AgCuSc2S4 [I-42m] | PBEsol | softest optical mode frequency at q = 0 (negative if unstable): 18.41 cm^-1
VGeP [P4/nmm], on the lattice of TaGeP | PET-MAD-S 1.6 (machine-learned potential) (remark: without LO-TO splitting) | highest-frequency Γ mode without LO–TO splitting: 326 cm^-1
3R graphite (C) | LDA | atomic volume: 8.6 Å³ per atom [expt.: volume = 8.74 Å³/atom (diffraction)]
NaGaS2 [P-3m1], on the lattice of NaInS2 | TASK | theoretical band-gap energy: 2.56 eV